Simulation summary

Calculations on MgZn7SSe7 [P3m1] with r2SCAN meta-GGA yield a computed band-gap energy of 2.0 eV. With BEEF-vdW, we obtain for Pt2S3Te [P3m1, no. 156] (remark: doubtful: it relaxed to a cell whose proportions differ from the given one's by over 8%) a shear modulus (VRH average) of 15.14 GPa, a Young's modulus E in the Hill approximation of 36.78 GPa, an elastic constant C11 of 127.6 GPa, an elastic constant C12 of 33.65 GPa and an elastic constant C13 of 7.21 GPa. With DFT (PBEsol), we obtain for PbCdSn2Te3Se [Pmmm] a bulk modulus B0 of 50 GPa. With optB86b-vdW, we obtain for Y3Ag [P4/mmm, no. 123] a mean atomic volume of 28 A^3/atom. Calculations on BaAgAuF6 [C2, no. 5] with vdW-DF3-opt1 (remark: doubtful: the gap is so narrow that the bands may be inverted) yield a conduction-band effective mass of 1.31 m_0. Calculations on HgBeZn2S4 [R3m, no. 160] with r2SCAN meta-GGA yield a lowest ω_opt(Γ) (< 0 if imaginary) of 28.27 cm⁻¹. Experimentally, PtSi (Pnma) has a formation enthalpy of -120 kJ/mol, or -0.62 eV/atom (298.15 K). Calculations on platinum silicide [Cmcm, no. 63] with LAK (remark: doubtful: it includes the strain energy of another functional's geometry) yield an E_f of -0.6 eV atom⁻¹. Calculations on HfNb3PdIn [P1, no. 1] with PET-MAD-S 1.6 (machine-learned potential) yield a mean atomic volume of 18 A^3/atom.